cubic GaAl₃N₄ (P4̄3m), O_N, 1 out of 16 by revTPSS => calculated widest gap near the Fermi level 2.947 eV, calculated gap between filled and empty levels 0.000 eV [expt.: Al0.75Ga0.25N (alloy, wurtzite, P63mc): band gap 5.25 eV (film, 300 K, deep-UV photoluminescence)]
tetragonal YCo₂B₂ (I4/mmm) by GGA-PBEsol => density of states within about 0.2 eV of the Fermi level 0.342 states/eV per atom